Computed values

DFT-r2SCAN gives MgGeP2 [I-42d] a lattice thermal conductivity κ_L in the c direction at 300 K from the phonon BTE with the r2SCAN functional of 25.86 W/(m·K).

DFT-r2SCAN predicts that AgInTe4Zn2 [I-4, no. 82] (temperature: 300) has a lattice thermal conductivity κ_L in the c direction at 300 K from the phonon BTE with the r2SCAN functional of 3.77 W/(m·K).

DFT-r2SCAN gives ZrSnO4 [P2/c] (temperature: 300, grain: 20) a lattice thermal conductivity κ_L in the c direction at 300 K from the phonon BTE with the r2SCAN functional of 13.76 W/(m·K).

DFT-r2SCAN predicts that AlCNSi [Pmn2_1, no. 31] (temperature: 300) has a lattice thermal conductivity κ_L in the c direction at 300 K from the phonon BTE with the r2SCAN functional of 234.43 W/(m·K).

r2SCAN+rVV10 predicts that CaS2Se2Y2 [Pnma, no. 62] (temperature: 300) has a lattice thermal conductivity κ_L in the c direction at 300 K from the phonon BTE with the r2SCAN functional of 1.56 W/(m·K).

DFT-r2SCAN predicts that Li3MoO4 [P-1] (temperature: 300) has a lattice thermal conductivity κ_L in the c direction at 300 K from the phonon BTE with the r2SCAN functional of 4.91 W/(m·K).

DFT-r2SCAN predicts that Al2GeSe [P-4m2, no. 115] (temperature: 300) has a lattice thermal conductivity κ_L in the c direction at 300 K from the phonon BTE with the r2SCAN functional of 21.35 W/(m·K).

r2SCAN+rVV10 gives MgSe5Zn4 [I-4, no. 82] (temperature: 300) a lattice thermal conductivity κ_L in the c direction at 300 K from the phonon BTE with the r2SCAN functional of 13.11 W/(m·K).

r2SCAN+rVV10 gives Ga4GeSb2Se [I-4] (temperature: 300) a lattice thermal conductivity κ_L in the c direction at 300 K from the phonon BTE with the r2SCAN functional of 9.47 W/(m·K).

r2SCAN+rVV10 gives AgCuSiTe4Zn [I-4, no. 82] (temperature: 300) a lattice thermal conductivity κ_L in the c direction at 300 K from the phonon BTE with the r2SCAN functional of 3.18 W/(m·K).

DFT-r2SCAN predicts that GeSe2Sr [P2_1/c, no. 14] (temperature: 300) has a lattice thermal conductivity κ_L in the c direction at 300 K from the phonon BTE with the r2SCAN functional of 2.79 W/(m·K).

r2SCAN+rVV10 predicts that AgInMg2Se4 [Pmn2_1, no. 31] (temperature: 300) has a lattice thermal conductivity κ_L in the c direction at 300 K from the phonon BTE with the r2SCAN functional of 1.94 W/(m·K).

r2SCAN+rVV10 gives chalcopyrite CuGaTe2 (temperature: 300) a lattice thermal conductivity κ_L in the c direction at 300 K from the phonon BTE with the r2SCAN functional of 13.16 W/(m·K). Experiment gives it a thermal conductivity of 8 W/(m K) (polycrystal, 295 K, laser flash with Dulong-Petit heat capacity).

r2SCAN+rVV10 gives CuS3TiTl [Cmc2_1, no. 36] (temperature: 300) a lattice thermal conductivity κ_L in the c direction at 300 K from the phonon BTE with the r2SCAN functional of 0.89 W/(m·K).

r2SCAN+rVV10 gives CdBe4Te5 [I-4] (temperature: 300) a lattice thermal conductivity κ_L in the c direction at 300 K from the phonon BTE with the r2SCAN functional of 11.26 W/(m·K).

DFT-r2SCAN predicts that Sr3AsP [Pnma] (temperature: 300) has a lattice thermal conductivity κ_L in the c direction at 300 K from the phonon BTE with the r2SCAN functional of 1.12 W/(m·K).

r2SCAN+rVV10 gives Mg3SeTe2 [Cmc2_1, no. 36] (temperature: 300) a lattice thermal conductivity κ_L in the c direction at 300 K from the phonon BTE with the r2SCAN functional of 8.76 W/(m·K).

r2SCAN+rVV10 gives Ga5P3Se3 [Cc, no. 9] (temperature: 300, grain: 20) a lattice thermal conductivity κ_L in the c direction at 300 K from the phonon BTE with the r2SCAN functional of 11.19 W/(m·K).

DFT-r2SCAN gives AgCuZnSnTe4 [I-4] (temperature: 300) a lattice thermal conductivity κ_L in the c direction at 300 K from the phonon BTE with the r2SCAN functional of 3.20 W/(m·K).

DFT-r2SCAN predicts that langasite-type Ca3Ga2Ge4O14 (temperature: 300) has a lattice thermal conductivity κ_L in the c direction at 300 K from the phonon BTE with the r2SCAN functional of 1.50 W/(m·K).

DFT-r2SCAN gives CaIn2O4 [Pnma] (temperature: 300) a lattice thermal conductivity κ_L in the c direction at 300 K from the phonon BTE with the r2SCAN functional of 2.44 W/(m·K).

DFT-r2SCAN predicts that O9Ta3Y [P2_1/m, no. 11] (temperature: 300) has a lattice thermal conductivity κ_L in the c direction at 300 K from the phonon BTE with the r2SCAN functional of 6.48 W/(m·K).

r2SCAN+rVV10 gives CoNbO4 [I41md] (temperature: 300) a lattice thermal conductivity κ_L in the c direction at 300 K from the phonon BTE with the r2SCAN functional of 11.14 W/(m·K) and a relative increase in κ_ph at T = 300 K with all elements monoisotopic (r²SCAN including dispersion forces) of 0.07 %.

DFT-r2SCAN gives AlCdSbTe [Pmm2, no. 25] (temperature: 300, grain: 20) a lattice thermal conductivity κ_L in the c direction at 300 K from the phonon BTE with the r2SCAN functional of 4.85 W/(m·K).

DFT-r2SCAN predicts that BeS5Zn4 [I-4, no. 82] (temperature: 300) has a lattice thermal conductivity κ_L in the c direction at 300 K from the phonon BTE with the r2SCAN functional of 17.22 W/(m·K).

DFT-r2SCAN predicts that AlInO3 [R-3, no. 148] (temperature: 300, grain: 20) has a lattice thermal conductivity κ_L in the c direction at 300 K from the phonon BTE with the r2SCAN functional of 14.47 W/(m·K).

DFT-r2SCAN gives Hg2Mg3Se5 [Imm2, no. 44] (temperature: 300) a lattice thermal conductivity κ_L in the c direction at 300 K from the phonon BTE with the r2SCAN functional of 1.04 W/(m·K).

r2SCAN+rVV10 gives Ga4Sb2SnTe [I-4, no. 82] (temperature: 300, grain: 20) a lattice thermal conductivity κ_L in the c direction at 300 K from the phonon BTE with the r2SCAN functional of 12.71 W/(m·K).

DFT-r2SCAN gives MgO4Te [P2_1/c, no. 14] (temperature: 300) a lattice thermal conductivity κ_L in the c direction at 300 K from the phonon BTE with the r2SCAN functional of 24.61 W/(m·K) and a κ_L(isotopically pure)/κ_L(natural) − 1 (r2SCAN, 300 K) of 2.82 %.

DFT-r2SCAN predicts that AsCuGeS [Pca2_1, no. 29] (temperature: 300) has a lattice thermal conductivity κ_L in the c direction at 300 K from the phonon BTE with the r2SCAN functional of 9.24 W/(m·K).

r2SCAN+rVV10 predicts that Ge2Te3 [C2, no. 5] (temperature: 300) has a lattice thermal conductivity κ_L in the c direction at 300 K from the phonon BTE with the r2SCAN functional of 0.42 W/(m·K).

r2SCAN+rVV10 predicts that AlAsO3 [Pnma] (temperature: 300) has a lattice thermal conductivity κ_L in the c direction at 300 K from the phonon BTE with the r2SCAN functional of 6.27 W/(m·K).